Simulation summary

Formula  Space group  Case  Theory  Remark  Result  experiment
rhombohedral InGaMgO4(11-20) surface  R3m, rhombohedral  t_film = 5.0 Å  DFT-LDA  -  ionization potential 6.0 eV  -
hexagonal Au2AgSn  P-6m2, hexagonal  -  MACE-MPA-0 (machine-learned potential)  -  average volume per atom 23 Å^3/atom  -
rhombohedral ordered Sn0.5Ge0.5(0001) surface  R-3m, rhombohedral  H-capped slab of thickness 14.4 Å  GGA-PBE  -  nucleus-to-nucleus film thickness excluding hydrogen atoms 11.35 angstrom; minimum pair distance r_min (H atoms omitted) 2.486 angstrom  -
orthorhombic ordered Cd0.25Zn0.75Se0.5S0.25Te0.25  Cmm2, orthorhombic  -  PBE+D3(BJ)  -  average volume per atom 25 Å^3/atom  -
Al5P3As2  Imm2  (010) surface, 9.8 Å film  DFT-LDA  -  ionization potential 5.7 eV  -
trigonal TlGaSSe  P3m1, trigonal  two-dimensional (2D) nanosheet, 1-layer slab  DFT-LDA  -  formation energy per atom -0.3 eV atom⁻¹  -
CuAu-I Al0.5In0.5As  -  Zn_In center, substitution level 1/8  GGA-PBEsol  -  a-axis length 4.125 angstrom; length of lattice vector c 5.867 angstrom; average distance from the impurity site to the 4 nearest atoms 2.448 angstrom; volumetric strain based on volume per atom -1.532 %  -
Ti4BNS2  P-3m1  As substituting for N, 1 in 4  GGA-PBE  doubtful: it includes the strain energy of another functional's geometry  substitutional energy 3.1 eV  -
orthorhombic HfZr5N6  Pmmm, orthorhombic  P_N center (site 4 of 4), substitution level 1/12  GGA-PBE  doubtful: it includes the strain energy of another functional's geometry  substitutional energy 2.8 eV  -
tetragonal WGe2(001) surface  I4/mmm, tetragonal  t_film = 16.4 Å  GGA-PBE  doubtful: it includes the strain energy of another functional's geometry  specific surface energy 1.5 J/m²  -
rhombohedral PbSnS2(11-20) surface  R-3m, rhombohedral  t_film = 8.4 Å  DFT-LDA  -  electron affinity χ 3.8 eV  -
portlandite CaH2O2  -  two-dimensional (2D) nanosheet, 4L  HSE06@PBE  -  computed direct band gap 5.333 eV  -
trigonal CdHg2Se3  P3m1, trigonal  Ag_Hg center (site 1 of 2), substitution level 1/8  GGA-PBEsol  -  a-axis length 4.310 angstrom; length of lattice vector c 10.58 angstrom; average distance from the impurity site to the 4 nearest atoms 2.575 angstrom; volumetric strain based on volume per atom -1.377 %  -
w-BN  P63mc  neutral N vacancy, 48-atom cell, N-rich  GGA-PBE  -  formation energy 7.7 eV  -
rhombohedral NiFe(10-10) surface  R-3m, rhombohedral  t_film = 5.7 Å  GGA-PBEsol  -  average nearest-neighbour interatomic distance 2.411 angstrom; film thickness (nucleus to nucleus) 4.825 angstrom; shortest interatomic distance 2.392 angstrom  -
orthorhombic CdSnO3(001) surface  Pnma, orthorhombic  t_film = 11.1 Å  SevenNet-0 (machine-learned potential)  -  specific surface energy 1.0 J/m²  -
tetragonal LiCuH2(110) surface  I-42d, tetragonal  t_film = 9.0 Å  PBE+D3(BJ)  doubtful: it includes the strain energy of another functional's geometry  specific surface energy 1.0 J/m²  -
tetragonal ordered Ba0.5Ca0.5TiO3  P4/mmm, tetragonal  -  PBE0  -  computed bandgap energy 3.9 eV  -
orthorhombic NiSi  Pmmn, orthorhombic  neutral V_Si center, 32-atom simulation cell, Ni-rich chemical potentials  r²SCAN+rVV10  doubtful: it includes the strain energy of another functional's geometry  formation energy 0.4 eV  -
hexagonal Na3Sb(0001) surface  -  t_film = 18.9 Å  r²SCAN  doubtful: it includes the strain energy of another functional's geometry  specific surface energy 0.3 J/m²  -
rock salt AgCl  -  Cd_Ag center, substitution level 1/16  optB88-vdW  -  computed widest gap in the density of states around EF 0.905 eV; computed occupied-unoccupied gap 0.000 eV  undoped AgCl (Fm-3m): band gap = 3.0 eV
B2 CoAl(110) surface  Pm-3m, cubic  t_film = 12.1 Å  DFT-LDA  -  work function φ 4.9 eV  -
CoPtAl2  Pmc21  (010) surface, 5.2 Å film  GGA-PBE  -  work function φ 4.3 eV  -
monoclinic CoNi3Ge2Si2  Pm, monoclinic  Ga_Ge center (6-fold site), with 25% gallium  r²SCAN+rVV10  -  mean density of states in a window of roughly ±0.4 eV centred on EF 0.292 states/eV per atom  -
alpha-NaFeO2-type KBiS2  -  -  RPBE  -  computed bandgap energy 1.5 eV  band gap = 1.55 eV (powder, diffuse reflectance)
rhombohedral ordered LiTa0.5Nb0.5O3  R3, rhombohedral  neutral O_i center, supercell of 40 atoms  PBE0@PBE  -  computed widest gap in the density of states around EF 5.640 eV; computed occupied-unoccupied gap 5.640 eV  -
monoclinic ordered In0.6Ga0.4Sb(100) surface  C2, monoclinic  t_film = 20.1 Å  GGA-PBE  doubtful: it includes the strain energy of another functional's geometry  specific surface energy 0.5 J/m²  -
monoclinic Ba3CdFe2O6  C2/m, monoclinic  -  SevenNet-l3i5 (machine-learned potential)  -  modulus of rigidity (Hill average) 44.49 GPa; Hill-averaged Young's modulus 112.1 GPa; maximum zone-centre vibrational frequency of the computational cell 465.0 cm^-1; polycrystalline Poisson's ratio ν (Hill average) 0.260; longitudinal wave velocity of the polycrystalline aggregate 4.777 km/s; polycrystalline transverse sound velocity 2.722 km/s  -
Zn6P3I2Br  P31m  -  GGA-PBEsol  doubtful  directionally averaged hole effective mass (harmonic mean) 0.241 m_e  -
InAlSb2  P3m1  neutral In interstitial, 36-atom cell, from the pure elements  DFT-LDA  doubtful: it includes the strain energy of another functional's geometry  formation energy 1.2 eV  -
TiMoN2  P-3m1  (10-10) surface, 9.8 Å film  GGA-PBE  -  specific surface energy 1.9 J/m²  -
tetragonal Hf3Ge2  P4/mbm, tetragonal  Al_Ge center, substitution level 1/12  GGA-PBEsol  -  mean density of states in a window of roughly ±0.4 eV centred on EF 0.651 states/eV per atom  -